DFT results

formula  space group  functional  bulk modulus [GPa]  measured
FeOCl  #59  r²SCAN+D3  41  bulk modulus 45 GPa (FeOCl type, 6 K, XRD equation of state)